HSE run on Lu2Sc6AlN9 in R-3 finished: volume = 11.5 Å³/atom
r²SCAN run on SrVO3F in P21/c finished: volume = 14.9 Å³/atom
r²SCAN+rVV10 run on SnRu2Se4 in P1 (remark: the magnetic order is undecided) finished: largest atomic moment = 0.06 μB, magnetisation = 0.00 T, size of the spin polarisation at Fermi level = 1 %, lead of parallel spins over the best other order = 0.0 meV per magnetic atom
r²SCAN run on In5Si2 in Cmcm finished: density = 6.04 g/cm³, cohesive energy = 3.01 eV/atom, states at Fermi level = 0.34 per eV per atom
r²SCAN run on Cr2GaGe in P4/nmm finished: density = 6.69 g/cm³, energy above competing phases = 66 meV/atom, cohesive energy = 3.43 eV/atom, states at Fermi level = 0.26 per eV per atom
r²SCAN+rVV10 run on GaHfSbO6 in P321 finished: volume = 11.0 Å³/atom
r²SCAN run on SmCoGe in P4/nmm finished: shear modulus = 50 GPa, Young's modulus = 125 GPa
r²SCAN+DMFT at 600 K with U = 7.1 eV and a fixed double counting, paramagnetic run on Fe5SiB2 in I4/mcm, u: 7.1, double counting: fixed, bands: r2scan, kelvin: 600 finished: paramagnet's gap by DMFT = 0.0 eV, paramagnet's largest lasting local moment along one axis by DMFT = 0.79 μB, largest instantaneous local moment along one axis by DMFT = 1.88 μB; vs measured: Fe5SiB2 (I4/mcm): band gap = 0 eV (metallic, no gap)
r²SCAN run on MnHfF6 in Fm-3m finished: density = 4.17 g/cm³, energy above competing phases = 2 meV/atom, cohesive energy = 5.49 eV/atom; vs measured: density = 4.25 g/cm³ (X-ray density, X-ray powder diffraction)
r²SCAN+rVV10 run on LiZn2ScS4(0001) surface in P-3m1 (remark: may be polar) finished: surface energy = 1.37 J/m2
r²SCAN run on La4Fe5Ru in C2/m finished: bulk modulus = 66 GPa
r²SCAN+U run on CrReO4 in P-1 finished: formation energy = -2.02 eV/atom